* CdZn3S2Te2 (space group Cmm2): PET-OMAD-S (machine-learned potential) volume 24.7 Å3/atom
* 3C-GaP: PBE+D3(BJ) volume 20.7 Å3/atom [experimental value: volume 20.24 Å³/atom (diffraction)]
* CdZnSSe (space group Pmc21): PET-MAD-S 1.6+D3(BJ) (machine-learned potential) volume 23.5 Å3/atom
* Ge4BiSb3Se10 (space group Pm): GGA-PBEsol volume 25.8 Å3/atom
* Ca2SbBr (space group P-6m2): AM05 volume 37.3 Å3/atom
* Sb8SeS11 (space group Pm): PBE+D3(BJ) volume 23.7 Å3/atom
* CuAu (space group C2/m): PET-MAD-S 1.6 (machine-learned potential) volume 14.8 Å3/atom [experimental value: CuAu (P4/mmm): volume 14.39 Å³/atom (diffraction)]
* MgZnTe2 (space group P3m1): PET-OMat-S (machine-learned potential) volume 32.1 Å3/atom
* Cs2MgCdBr6 (space group P-3m1): GGA-PBE volume 35.6 Å3/atom
* Ti3Pt2NiGe3 (space group I-4m2): MACE-MPA-0 (machine-learned potential) volume 17.2 Å3/atom
* AgCuGeSe3 (space group Cm): GGA-PBE volume 24.4 Å3/atom
* alpha-PbF2: GGA-PBE volume 16.9 Å3/atom [experimental value: volume 15.91 Å³/atom (diffraction)]
* Ag2BrCl (space group P4/mmm): GGA-PBE volume 23.6 Å3/atom
* Mg3ZnO4 (space group I4/mmm): GGA-PBE volume 9.7 Å3/atom
* HfZr2Ti5N4 (space group Amm2): PET-OMat-S (machine-learned potential) volume 13.8 Å3/atom
* LuAlGa2O6 (space group Cm): GGA-PBE volume 12.2 Å3/atom